DFT results

C38-type MnAlGe (001) surface, film 11.7 angstroms in thickness by LDA => work function 4.73 eV
rhombohedral ordered Sn0.5Ge0.5Se0.5Te0.5 (11-20) surface (space group R3m), film 4.2 angstroms in thickness by MACE-MPA-0 (machine-learned potential) => surface energy 0.16 J/m²
cubic V2HfSi (space group Fm-3m) by PBE (remark: doubtful: the average over energy may be far from the value at the Fermi level itself, and can even change the other way) => density of states within about 0.4 eV of the Fermi level 1.140 states/eV per atom
rhombohedral KInS2 (11-20) surface (space group R-3m), film 3.9 angstroms in thickness by PBE0@PBE => computed smallest direct gap 4.484 eV
monoclinic ScCu3In2O6 (space group C2/m), neutral v_{Cu} center (site 1 of 2), 36 atoms per supercell by PBEsol => mean outward shift of the defect site's first shell of neighbours 0.033 Å, largest shift of a host atom 0.126 Å
monoclinic In3GaAl2P2As4 (space group Pm) by PET-MAD-S 1.6 (machine-learned potential) => volume 24.7 Å³ per atom
cubic CsRbPtI6 (space group F-43m) by mBJ (remark: doubtful) => hole mass (harmonic mean over directions) 0.909 m_e
β-TaNO (space group P21/c) by PBE => computed smallest direct gap 2.183 eV [experiment: smallest direct gap = 2.67 eV (powder, optical)]
hexagonal Re2N (10-10) surface (space group P63/mmc), film 9.9 angstroms in thickness by revPBE => density of states within about 0.2 eV of the Fermi level 0.548 states/eV per atom
BaSi2 (space group P6/mmm), (11-20) surface, 10.3 Å film by PBE+D3 => work function 3.13 eV
SnGe2 (space group Imm2), (010) surface, 19.3 Å film, hydrogen-capped by PBE+D3 => work function 4.04 eV
tetragonal WGeSi (110) surface (space group I4mm), film 9.3 angstroms in thickness by PBE => surface energy 1.92 J/m²
orthorhombic ordered Sn0.5Ge0.5O2 (010) surface (space group Cmmm), film 13.1 angstroms in thickness by PBE => ionization potential 7.64 eV
tetragonal ZrGeSb (space group P4/nmm), neutral v_{Ge} center, 24 atoms per supercell by LDA => density of states within about 0.4 eV of the Fermi level 0.399 states/eV per atom
orthorhombic Ru2NiAl3 (space group Cmmm), biaxially strained by +0.75% in the (001) plane by PBEsol (remark: doubtful) => density of states within about 0.4 eV of the Fermi level 0.325 states/eV per atom
monoclinic Ti3NbCN3 (space group Cm) by PBEsol (remark: without LO-TO splitting) => top optical phonon 686 cm⁻¹